[optB88-vdW] ordered Hf₀.₅Zr₀.₅SnO₄ (Pmmm): cell volume per atom = 13 Å^3/atom
[PBEsol] ordered Cd₀.₅Zn₀.₅S (R3m): cell volume per atom = 22 Å^3/atom
[PBEsol] cubic barium zirconate (Pm3̄m), ε_biax = -1% in the (111) plane: cell volume per atom = 14 Å^3/atom [experiment: unstrained BaZrO3 (Pm-3m): volume = 14.73 Å³/atom (diffraction)]
[PBE+rVV10L] fcc iron: cell volume per atom = 10 Å^3/atom [experiment: volume = 11.58 Å³/atom (diffraction)]
[r²SCAN] ordered ZnSn₀.₅Ge₀.₅O₃ (C2/m), -2% [001] uniaxial strain: cell volume per atom = 11 Å^3/atom
[PBEsol] Y₃ScCu₄ (Im3̄m): cell volume per atom = 19 Å^3/atom
[PBE] Y₃NiAlS₇ (P6₃), ferromagnetically ordered: cell volume per atom = 20 Å^3/atom
[r²SCAN] ThSi (P63/mmc), +1.5% uniaxial strain along [0001]: cell volume per atom = 34 Å^3/atom [experiment: unstrained ThSi (Pnma): volume = 24.08 Å³/atom (diffraction)]
[PBEsol] MgCdZnO₃ (P3m1), ε_biax = -0.5% in the (0001) plane: cell volume per atom = 13 Å^3/atom
[PBEsol] wolframite-type scandium niobate: cell volume per atom = 12 Å^3/atom
[PET-OMat-S (machine-learned potential)] LaBi₂ (Cmce): cell volume per atom = 34 Å^3/atom
[PET-OMat-S (machine-learned potential)] HfTiSi2 (P21/m): cell volume per atom = 16 Å^3/atom
[r²SCAN] ScPb2TaO6 (Amm2), -2% biaxial strain in the (001) plane: cell volume per atom = 13 Å^3/atom
[MACE-MPA-0 (machine-learned potential)] LaLuSc₂O₆ (P3̄m1): cell volume per atom = 14 Å^3/atom
[PBE] RbO₃Br (R3m): cell volume per atom = 20 Å^3/atom
[r²SCAN] CdBe₂Ge₂ (P4/nmm): cell volume per atom = 16 Å^3/atom
[PET-OMat-S+D3(BJ) (machine-learned potential)] ordered Mg₀.₇₅Zn₀.₂₅O (R3̄m), ε_biax = -1.5% in the (101̄0) plane: cell volume per atom = 9 Å^3/atom
[PBE] CuPt-ordered Ga₀.₅In₀.₅Sb: cell volume per atom = 34 Å^3/atom
[PET-OMat-S (machine-learned potential)] PbZnTe₂ (R3̄m), 4 GPa: cell volume per atom = 27 Å^3/atom
[PBEsol] ordered HgS₀.₅Se₀.₅ (R3m) (remark: doubtful): cell volume per atom = 27 Å^3/atom
[BLYP] MgCd2SeTe2 (P3m1), -1.6% uniaxial strain along [1-100]: cell volume per atom = 35 Å^3/atom
[SevenNet-l3i5 (machine-learned potential)] Sr2TeSeO6 (Pm): cell volume per atom = 17 Å^3/atom
[WC] half-Heusler ScNiSb: cell volume per atom = 18 Å^3/atom
[PBE] WRh₃ (P6₃/mmc), ε_biax = -1% in the (0001) plane: cell volume per atom = 14 Å^3/atom [experiment: unstrained WRh3 (P63/mmc): volume = 14.00 Å³/atom (diffraction)]